Crystal  Symmetry  Theory  Remark  Result  measured
Ti6WSi  Pm-3  r²SCAN  -  largest atomic magnetic moment 0.53 μB; magnetization 0.41 T; abs(P(E_F)) 8 %; E(lowest non-FM order) − E(FM) 9 meV per magnetic atom  -
LiV2F6  P-31c  r²SCAN  -  largest atomic magnetic moment 2.01 μB; magnetization 0.60 T; abs(P(E_F)) 100 %; E(lowest non-FM order) − E(FM) 7.3 meV per magnetic atom  -
cesium silver fluoride Cs2Ag2F13  P-1  r²SCAN  -  largest atomic magnetic moment 0.76 μB; magnetization 0.04 T; E(lowest non-FM order) − E(FM) 0.0 meV per magnetic atom  -
ruthenium iridium vanadium oxide RuIrVO6  P42nm  r²SCAN  -  largest atomic magnetic moment 0.95 μB; magnetization 0.25 T; abs(P(E_F)) 57 %; E(lowest non-FM order) − E(FM) 26.9 meV per magnetic atom  -
FeO2  C2  r²SCAN+U  -  largest atomic magnetic moment 3.91 μB; magnetization 0.00 T; E(lowest non-FM order) − E(FM) -85.8 meV per magnetic atom  -
magnesium nickel oxide MgNiO2  P4/mmm  r²SCAN+U  -  largest atomic magnetic moment 1.65 μB; magnetization 0.00 T; E(lowest non-FM order) − E(FM) -129 meV per magnetic atom  -
calcium manganese tin germanide Ca3Mn3SnGe2  Cmme  r²SCAN+rVV10  -  largest atomic magnetic moment 3.94 μB; magnetization 0.00 T; E(lowest non-FM order) − E(FM) -287 meV per magnetic atom  -
NpNi  Fd-3m  r²SCAN  -  largest atomic magnetic moment 2.28 μB; magnetization 0.00 T; E(lowest non-FM order) − E(FM) -171 meV per magnetic atom  -
Fe3Ge2MnO8  R3m  r²SCAN  -  largest atomic magnetic moment 4.14 μB; magnetization 0.00 T; E(lowest non-FM order) − E(FM) -15.6 meV per magnetic atom  -
barium calcium iron oxide BaCaFe2O5  P4/m  r²SCAN  -  largest atomic magnetic moment 3.54 μB; magnetization 0.00 T; E(lowest non-FM order) − E(FM) -277 meV per magnetic atom  -
yttrium technetium nickel phosphide Y2Tc3NiP4  P-4m2  r²SCAN+rVV10  the magnetic order is undecided  largest atomic magnetic moment 0.32 μB; magnetization 0.00 T; abs(P(E_F)) 0.0 %; E(lowest non-FM order) − E(FM) -1 meV per magnetic atom  -
hafnium cobalt nickel boride Hf3Co4NiB2  P4/mbm  r²SCAN  -  largest atomic magnetic moment 1.03 μB; magnetization 0.30 T; abs(P(E_F)) 74 %; E(lowest non-FM order) − E(FM) 22 meV per magnetic atom  -
Co2SbO6  P-31m  r²SCAN+U  -  largest atomic magnetic moment 0.88 μB; magnetization 0.00 T; E(lowest non-FM order) − E(FM) -16 meV per magnetic atom  -
rubidium ruthenium oxide RbRu3O6  P-1  r²SCAN+rVV10  -  largest atomic magnetic moment 0.33 μB; magnetization 0.00 T  -
chromium oxide Cr7O12  R3c  r²SCAN+U  -  largest atomic magnetic moment 2.27 μB; magnetization 1.11 T; abs(P(E_F)) 100 %; E(lowest non-FM order) − E(FM) 34.2 meV per magnetic atom  -
strontium copper iron oxide SrCuFe2O5  Cmcm  r²SCAN+U  -  largest atomic magnetic moment 3.86 μB; magnetization 0.00 T; E(lowest non-FM order) − E(FM) -93 meV per magnetic atom  -
barium manganese iron oxide BaMnFe4O8  P3  r²SCAN+U  -  largest atomic magnetic moment 3.98 μB; magnetization 0.33 T; E(lowest non-FM order) − E(FM) -304 meV per magnetic atom  -
ZnMnFe4O8  Cm  r²SCAN+U  the magnetic order is undecided  largest atomic magnetic moment 4.02 μB; magnetization 1.15 T; E(lowest non-FM order) − E(FM) -66 meV per magnetic atom  Mn0.5Zn0.5Fe2O4 (alloy, Fd-3m): saturation magnetisation = 0.25 T (ceramic)
strontium lanthanum iron nitride SrLaFeN2  P4/nmm  r²SCAN  -  largest atomic magnetic moment 2.26 μB; magnetization 0.00 T; abs(P(E_F)) 0.0 %; E(lowest non-FM order) − E(FM) -20 meV per magnetic atom  -
cerium palladium antimonide CePd6Sb  P63/mmc  r²SCAN  the magnetic order is undecided  largest atomic magnetic moment 0.57 μB; magnetization 0.05 T; abs(P(E_F)) 62 %; E(lowest non-FM order) − E(FM) -13 meV per magnetic atom  -
cobalt platinum carbide Co12Pt4C  Im-3m  r²SCAN  -  largest atomic magnetic moment 2.08 μB; magnetization 1.34 T; abs(P(E_F)) 66 %; E(lowest non-FM order) − E(FM) 213.6 meV per magnetic atom  -
Ti3Ni intermetallic  Pm-3n  r²SCAN  -  largest atomic magnetic moment 0.27 μB; magnetization 0.00 T; abs(P(E_F)) 0.0 %; E(lowest non-FM order) − E(FM) -2 meV per magnetic atom  -
Cs3Co2O5  C2/m  r²SCAN+U  the magnetic order is undecided  largest atomic magnetic moment 2.88 μB; magnetization 0.00 T; E(lowest non-FM order) − E(FM) -288 meV per magnetic atom  -
manganese titanium iridium oxide Mn2TiIrO6  R3  r²SCAN+U  -  largest atomic magnetic moment 4.01 μB; magnetization 0.96 T; abs(P(E_F)) 100 %  -
vanadium manganese nickel antimonide VMnNi2Sb2  P-4m2  r²SCAN  -  largest atomic magnetic moment 3.96 μB; magnetization 0.69 T; abs(P(E_F)) 97 %; E(lowest non-FM order) − E(FM) 82 meV per magnetic atom  -
LaMnGeO  P4/nmm  r²SCAN  the magnetic order is undecided  largest atomic magnetic moment 3.55 μB; magnetization 0.51 T; abs(P(E_F)) 44 %; E(lowest non-FM order) − E(FM) 0.0 meV per magnetic atom  -
potassium lithium manganese oxide KLiMn2O4  P21/m  r²SCAN+U+rVV10  -  largest atomic magnetic moment 3.29 μB; magnetization 0.00 T; E(lowest non-FM order) − E(FM) -67 meV per magnetic atom  -
strontium iron oxide SrFe2O4  Cmc21  HSE  -  largest atomic magnetic moment 3.70 μB; magnetization 0.00 T; E(lowest non-FM order) − E(FM) -302 meV per magnetic atom  -
LiMnAs  Fddd  r²SCAN  -  largest atomic magnetic moment 4.05 μB; magnetization 0.00 T; E(lowest non-FM order) − E(FM) -362.2 meV per magnetic atom  LiMnAs (tetragonal, antiferromagnetic, P4/nmm): ordered moment = 3.72 μB (for Mn, 1.6 K, neutron powder diffraction)
Ca3Cu2O4F2  I4/mmm  r²SCAN  -  largest atomic magnetic moment 0.47 μB; magnetization 0.00 T; E(lowest non-FM order) − E(FM) -43 meV per magnetic atom  -
silver palladium fluoride AgPdF3  Pnma  r²SCAN  -  largest atomic magnetic moment 1.30 μB; magnetization 0.00 T; E(lowest non-FM order) − E(FM) -179 meV per magnetic atom  -
cobalt germanide Co2Ge  Pnma  r²SCAN  -  largest atomic magnetic moment 1.20 μB; magnetization 0.58 T; abs(P(E_F)) 45 %; E(lowest non-FM order) − E(FM) 5 meV per magnetic atom  -